Computed values

## Sc2YN3 in Immm, on the lattice of Sc2InN3
r2SCAN meta-GGA results
theoretical bandgap energy: 0.33 eV

## Hf5N5O2 in C2/m, -0.5% uniaxial strain along [010]
DFT (PBEsol) results
theoretical bandgap energy: 0.00 eV

## SnGe₃S₄ in Pm, No. 6
GW (G0W0 from PBE) results
theoretical bandgap energy: 1.25 eV
measured: Ge0.75Sn0.25S (Pnma): band gap 1.4 eV (nanostructure, diffuse reflectance)

## GaInN₂ in R3̄m, No. 166, at the lattice parameters of ScInN₂
WC results
theoretical bandgap energy: 0.00 eV
measured: In0.5Ga0.5N (alloy, wurtzite, P63mc): band gap 1.75 eV (film, 295 K, optical absorption)

## Sn₂GeSiO₈ in I4̄, No. 82
HSE06@PBE results
theoretical bandgap energy: 3.38 eV

## 2H-silicon carbide in P6₃mc, No. 186, +0.75% biaxial strain parallel to (0001)
DFT (PBEsol) results
theoretical bandgap energy: 2.21 eV
measured: unstrained SiC (2H, P63mc): band gap 3.3 eV (indirect)

## A15 Mo₃Ga, +2% biaxial strain parallel to (001)
DFT (PBE) results
theoretical bandgap energy: 0.00 eV
measured: unstrained Mo3Ga (A15, Pm-3n): band gap 0 eV (a metal, no gap)

## CdS in P63/mmc, at 3 GPa
revPBE results
theoretical bandgap energy: 0.79 eV
measured: CdS (hexagonal (greenockite)) at ambient pressure: band gap 2.42 eV (direct)

## W₃MoO₁₂ in I4mm, No. 107
DFT (PBEsol) results
theoretical bandgap energy: 0.34 eV

## Al₂PAs in Cm, No. 8
rSCAN results
theoretical bandgap energy: 1.77 eV

## ZrS₂ (zirconium(IV) sulfide), two-dimensional (2D) nanosheet
PBE0@PBE results
theoretical bandgap energy: 2.88 eV

## Sc2In2AlN5 in R3m, +1.2% biaxial strain in the (0001) plane
DFT (PBE) results
theoretical bandgap energy: 1.02 eV

## CaMgF₄ in P4/mmm, No. 123
PBE0@PBE results
theoretical bandgap energy: 9.14 eV

## TiVSi₄ in P2/c, No. 13, ε_[100] = +2%, uniaxial
DFT-LDA results
theoretical bandgap energy: 0.00 eV

## ZnSiN₂ (zinc silicon nitride) in P3m1, No. 156
LAK results
theoretical bandgap energy: 1.38 eV

## In₅GaSb₆ in P4̄m2, No. 115
DFT-LDA results
theoretical bandgap energy: 0.00 eV

## Sn₃Se₅S, two-dimensional (2D) nanosheet, +1% equibiaxial in-plane strain
HSE06@PBE results
theoretical bandgap energy: 1.56 eV

## Bi₃V₃N₈ in Pm, No. 6, ε_[100] = -2.4%, uniaxial
vdW-DF-C09 results
remark: doubtful: the k-points may have missed a band edge, or a crossing of bands
theoretical bandgap energy: 0.72 eV

## ZrTiN in Pmn21
DFT (PBEsol) results
theoretical bandgap energy: 0.00 eV

## GeZr3O8 in C222, on the lattice of HfZr3O8
DFT (PBEsol) results
theoretical bandgap energy: 3.17 eV

## SnGeSSe₃, two-dimensional (2D) nanosheet
HSE06 hybrid DFT results
theoretical bandgap energy: 0.93 eV

## NbRu in P4/mmm, No. 123, external pressure of 10 GPa
vdW-DF-C09 results
theoretical bandgap energy: 0.00 eV

## Ga₅N₂Sb₃ in Imm2, No. 44, external pressure of 3 GPa
SCAN results
theoretical bandgap energy: 0.00 eV

## WReO₆ in P4/mmm, No. 123, external pressure of 10 GPa
DFT (PBE) results
theoretical bandgap energy: 0.00 eV